Calculated properties

Crystal; Symmetry; Case; experiment; Functional; Remark; Result
WMoTe2SSe; P1, no. 1; Sn on the Mo site (site 2 of 2), 1/4 substitution; -; r²SCAN+D3(BJ); -; "calculated maximum bandgap in the neighbourhood of the Fermi energy 0.326 eV; calculated HOMO-LUMO energy gap ΔEHL 0.326 eV"
Bi2Sb4Se3Te6; C2/m; -; -; r²SCAN+D4; doubtful: it includes the strain energy of another functional's geometry; enthalpy of formation -0.2 eV per atom
Sn3Si4; R3m, no. 160; Al on the Si site (site 1 of 8), x_Al = 4.17%; -; DFT-PBEsol; -; electronic DOS in a window of about ±0.4 eV centered on the Fermi energy 0.182 states/eV per atom
CdI2-type CoO2; -; -; CoO2 (Cm): volume = 10.12 Å³/atom (diffraction); PBE+D3(BJ); doubtful: the pseudopotential, basis or grid may have caused an error; V/N 10 Å^3/atom
HfSSe; P3m1; sheet, 1 layer; -; PBE+D3(BJ); -; "mean nearest-neighbour distance 2.589 Å; thickness between the outermost atoms 3.041 Å; length of lattice vector a 3.673 Å"
NiPS3; C2/m, no. 12; 2D form, thickness 1 layer; -; PBE+D3(BJ); not the ground state; work function Φ 5.2 eV
monoclinic InGaO3; C2/m, no. 12; -; InGaO3 (P63/mmc): volume = 11.42 Å³/atom (diffraction); DFT-PBEsol; -; V/N 13 Å^3/atom
Ge3Si3N8; Pm; Sb substituting for Si (site 3 of 3), 1 in 6; -; SCAN; doubtful; "net spin magnetic moment per cell 0.500 Bohr magnetons; largest atomic spin magnetic moment 0.110 Bohr magnetons"
TaAl; -; (110) film, about 12 Å thick ({100} on the underlying cubic axes), with Co for the outermost Al; -; DFT-PBEsol; -; electronic DOS in a window of about ±0.2 eV centered on the Fermi energy 1.059 states/eV per atom
NbMo2ReS8; Pm, no. 6; -; -; PBE+D3(BJ); -; mh* (harmonic average over directions) 0.819 m₀
TaCu; R-3m; (10-10) surface, 6.4 Å film; -; DFT-PBEsol; -; "mean nearest-neighbour distance 2.605 Å; z_max − z_min of the slab's atomic positions 5.787 Å; shortest interatomic distance d_min 2.464 Å"
Ni2GeSi; Pmm2; -; -; DFT-PBEsol; -; "electronic DOS in a window of about ±0.2 eV centered on the Fermi energy 0.308 states/eV per atom; ⟨vF⟩ 5.837 10⁵ m/s"
BaAg2SnS4; I222; (010) surface, 10.7 Å film; -; HSEsol; -; conduction band minimum below the vacuum level 3.9 eV
MoN; P6_3/mmc, no. 194; S on the N site, 1/16 substitution; -; DFT-r2SCAN; -; energy of substitution 2.0 eV
spinel MgY2Se4; -; Hf on the Y site, x_Hf = 25%; -; DFT-PBEsol; doubtful; "net spin magnetic moment per cell 0.375 Bohr magnetons; largest atomic spin magnetic moment 0.119 Bohr magnetons"
IrNiSi2; Pmn2_1, no. 31; (100) surface plane, d_slab = 5.2 Å; -; DFT (LDA); doubtful: it includes the strain energy of another functional's geometry; surface energy γ 2.3 J m-2